First-principles data

Crystal & Symmetry & Case & Theory & Remark & Result \\
\hline
Pd5SnTe2 & I4/mmm & - & r2SCAN & - & cell volume per atom 20.4 Å^3/atom \\
NiFeV4O12 & C2/m & - & r2SCAN & - & maximum on-site magnetic moment 3.30 μB; net magnetization 0.00 T; energy of the lowest non-ferromagnetic order relative to the ferromagnetic state -2 meV per magnetic atom \\
BaSb3 & C2/m & - & r2SCAN+rVV10 & - & shear modulus 21 GPa; Young modulus 51 GPa \\
NaMg31Ge16 & I-43m & - & r2SCAN & - & ρ_calc 3.10 g/cm^3; energy relative to competing phases 8 meV per atom; E_coh 2.76 eV per atom; density of states at the Fermi energy 0.17 per eV per atom \\
Cs2AuPS4 & Pbcm & - & r2SCAN & - & ΔH_f -0.94 eV per atom \\
LuRh3B & Pm-3m & - & r2SCAN+rVV10 & - & shear modulus 104 GPa; Young modulus 268 GPa \\
Ga8SnGeSb4Te2 & P-42m & - & r2SCAN+rVV10 & - & ρ_calc 5.50 g/cm^3; energy relative to competing phases 16 meV per atom; E_coh 3.19 eV per atom \\
AlTe & P6_3/mmc & no spin & r2SCAN+rVV10 & - & ρ_calc 4.09 g/cm^3; E_coh 3.56 eV per atom \\
Sr3Al2O6 & I4/mmm & (001) slab & r2SCAN & - & specific surface energy 0.70 J/m^2 \\
Li2InAlS4 & I-4 & - & HSE06 & - & computed energy gap 4.08 eV \\
TlPt2Se3 & P-3m1 & - & r2SCAN+rVV10 & - & ΔH_f -0.50 eV per atom \\
Lu4Hf3O12 & P-1 & site: Lu3 & PBEsol ΔSCF, scaled to measurement & - & estimated lowest 4f→5d absorption energy of Ce³⁺ 2.85 eV \\
LiSrPd2As2 & P-3m1 & (01-12) slab & r2SCAN & - & WF 3.97 eV \\
FeCo3 & Pm-3m & dilute Sn solute & r2SCAN & - & dilute heat of solution of Sn 0.83 eV; solution energy of Sn referenced to its chemical potential at saturation 0.83 eV; Sn solute misfit volume ΔV 7.9 Å³ \\
Cd3BeSe4 & I-42m & - & r2SCAN & - & bulk modulus 58 GPa \\
orthorhombic CaTiO3 & - & V_O (q = 0) center & r2SCAN with the RPA's correction & - & energy to create a vacancy of the most electronegative constituent (RPA-corrected) 5.83 eV \\
phenacite-type Li2MoO4 & - & (3-1-21) slab & r2SCAN & - & ionization potential (IP) 7.26 eV \\
L12 Cu3Au & Pm-3m & (111) surface & the study of adsorption in HSE06 (starting from r2SCAN's structures) & - & DFT-HSE06 adsorption energy of atomic hydrogen -0.27 eV; DFT-HSE06 adsorption energy of atomic sulfur -0.91 eV; HSE06 adsorption energy of H relative to that of S 0.64 eV \\
CdIn2Se4 & I-42m & (001) slab & HSE06, as a correction to r2SCAN+rVV10 & about 0.7 eV more on a face of like energy & ionisation energy (IE) of the most stable crystal face calculated with HSE06 5.98 eV; electron affinity χ calculated with HSE06 4.32 eV \\
Hf2Pd3Zn & P4mm & - & r2SCAN & - & bulk modulus 161 GPa \\
AgCdGaTe3 & C222 & - & HSE06 & - & computed energy gap 1.00 eV \\
Ag3SbS4 & I-42m & - & r2SCAN & - & minimum swap energy ΔE_swap over pairs of unlike atoms 2.59 eV \\
stannite-type CuZn2GaS4 & - & - & r2SCAN & - & ΔH_f -0.84 eV per atom \\
KLa2Se3 & P-3m1 & - & r2SCAN+rVV10 & - & magnetic moment 0.00 μB per atom \\